When trilithium vanadate (No. 215) is calculated with r2SCAN, for one domain at 0 K, the size of the longitudinal piezoelectric coefficient d along c is 0.0 pC/N.
When Hf2ReSi2 (No. 127) is calculated with DFT (r2SCAN), the formation energy is -0.79 eV/atom.
We ran r2SCAN+rVV10 on LuAlTeO6 (No. 149) and found that its formation energy is -2.64 eV/atom.
When aluminium phosphite (No. 176) is calculated with DFT (r2SCAN), the volume is 11.2 Å³/atom. Measurements on it find a volume of 11.14 Å³/atom (293 K, diffraction).